When antiperovskite SnSr3O is calculated with r²SCAN, the length of lattice vector a is 5.152 Å, the density ρ is 4.827 g/cc, the average nearest-neighbor distance ⟨d_NN⟩ is 2.789 Å and the mean nearest-neighbour (NN) distance of strontium for a coordination number of 2 is 2.576 Å. When SnSr3O (Pm-3m) is measured, a = 5.137 Å (300 K, synchrotron powder XRD) and the density is 4.78 g/cm³ (perovskite type).
When the Co_{Si} defect in hexagonal chromium disilicide (1 in 18) is calculated with r²SCAN, the length of lattice vector a is 4.398 Å, the cell length c is 6.268 Å, the doped-site bond distance d_avg, averaged over the 10 nearest neighbours is 2.483 Å and the lattice volume change on a per-atom basis is 0.561 %.